Calculated properties

When a GaInMgO₄(112̄0) slab [R3m] (5.0 Å film) is calculated with DFT (LDA), the calculated energy band gap is 1.55 eV. We ran DFT-r2SCAN on HfN₄Si₂ [I4̄2d] and found that its calculated energy band gap is 3.63 eV. When Al₂SSe [R3m] is calculated with r²SCAN+D3(BJ), the calculated energy band gap is 1.59 eV. We ran HSE06@PBE on a sheet of BiSbSe2Te [R3m] (2 layers) and found that its calculated energy band gap is 0.94 eV. Experimentally, bulk BiSbSe2Te (alloy, R-3m) has a band gap of 0.16 eV (300 K, onset of infrared transmittance). When a 2D sheet of InSbSeTe₂ [R3m] (3 layers) is calculated with PBE+D3(BJ), the calculated energy band gap is 0.00 eV. When a 2D sheet of BeCl₂ [P3̄m1] (1 layer) is calculated with LDA (VWN), the calculated energy band gap is 5.72 eV. When a NaPd₃(100) slab [I4/mmm] (5.9 Å film) is calculated with DFT-PBE, the calculated energy band gap is 0.00 eV. We ran DFT-PBEsol on ZnCd5W2N8 [P1] and found that its calculated energy band gap is 1.29 eV.